Simulation summary

[MACE-MPA-0 (machine-learned potential)] AgAlS2 [R-3m], -3.6% uniaxial strain along [1-100]: average volume per atom = 20 A^3/atom [experiment: unstrained AgAlS2 (P3m1): volume = 18.14 Å³/atom (diffraction)]
[LAK] Mg2CoAg [P4/mmm]: average volume per atom = 16 A^3/atom
[CHGNet 0.3.0 (machine-learned potential)] Ba6InGaO10 [I-42m], +1.5% biaxial strain in the (001) plane: average volume per atom = 19 A^3/atom
[DFT-r2SCAN] wurtzite CdO: average volume per atom = 16 A^3/atom [experiment: CdO (Fm-3m): volume = 12.94 Å³/atom (diffraction)]
[DFT-PBEsol] ZnCN2 [R-3m], -1.6% biaxial strain in the (11-20) plane: average volume per atom = 10 A^3/atom [experiment: unstrained ZnCN2 (I-42d): volume = 13.16 Å³/atom (293 K, diffraction)]
[SevenNet-0 (machine-learned potential)] LuSi [Cmcm]: average volume per atom = 20 A^3/atom
[DFT-r2SCAN] Ti2Au [I4/mmm]: average volume per atom = 17 A^3/atom
[DFT-r2SCAN] InBPSb [R3m], -1% uniaxial strain along [0001]: average volume per atom = 22 A^3/atom
[HISS] WAl5 [R32], +3.6% uniaxial strain along [1-100]: average volume per atom = 15 A^3/atom
[DFT-r2SCAN] stannite-type Cu2CdSiTe4: average volume per atom = 28 A^3/atom
[DFT-PBEsol] Li2CdSiSe4 [I-4]: average volume per atom = 24 A^3/atom
[r2SCAN+rVV10] KAlO2 [Pna21]: average volume per atom = 14 A^3/atom [experiment: KAlO2 (Pbca): volume = 14.35 Å³/atom (diffraction)]
[DFT-PBEsol] TiMo2Co [Imm2]: average volume per atom = 14 A^3/atom
[DFT-r2SCAN] AlB2 [P6/mmm]: average volume per atom = 8 A^3/atom
[DFT-r2SCAN] Li6SbO5I [F-43m]: average volume per atom = 13 A^3/atom
[DFT-HSE06] V3InC2 [P63/mmc]: average volume per atom = 12 A^3/atom
[r2SCAN+D3(BJ)] Tl2Ga2SSe3 [R3m]: average volume per atom = 27 A^3/atom
[DFT-PBEsol] HfZrGe2O8 [Cm], at 20 GPa: average volume per atom = 11 A^3/atom
[DFT-PBEsol] hexagonal GaP, -2.25% biaxial strain in the (11-20) plane: average volume per atom = 19 A^3/atom [experiment: unstrained GaP (F-43m): volume = 20.24 Å³/atom (diffraction)]
[DFT-PBEsol] V2AgPd5 [I4/mmm] (remark: not the ground state): average volume per atom = 14 A^3/atom
[DFT-r2SCAN] ilmenite-type ZnSiO3, -0.75% uniaxial strain along [1-100]: average volume per atom = 9 A^3/atom [experiment: unstrained ZnSiO3 (C2/c): volume = 11.05 Å³/atom (diffraction)]
[DFT-HSE06] MoGaO3 [P21/m] (remark: not the ground state): average volume per atom = 13 A^3/atom
[MACE-MPA-0 (machine-learned potential)] Al4NSb3 [I-42m]: average volume per atom = 23 A^3/atom
[DFT-r2SCAN] In2SiGeO7 [Imma]: average volume per atom = 10 A^3/atom
[vdW-DF] MoV2S6 [R-3]: average volume per atom = 19 A^3/atom
[DFT-r2SCAN] CuNi2Co3 [P4/mmm]: average volume per atom = 11 A^3/atom
[DFT-HSE06] LuGa2AlO6 [R-3]: average volume per atom = 11 A^3/atom
[SG4] beta-SnTe: average volume per atom = 30 A^3/atom [experiment: volume = 31.55 Å³/atom (diffraction)]
[N12] beta-cristobalite SiO2 [I-42d]: average volume per atom = 16 A^3/atom [experiment: SiO2 (P3221): volume = 12.56 Å³/atom (diffraction)]
[DFT-PBEsol] PtGeSi [F-43m]: average volume per atom = 17 A^3/atom
[DFT-PBEsol] ordered Hf0.75Zr0.25O2 [P2/m]: average volume per atom = 12 A^3/atom
[GAM] Ta3Al5 [Cmmm]: average volume per atom = 16 A^3/atom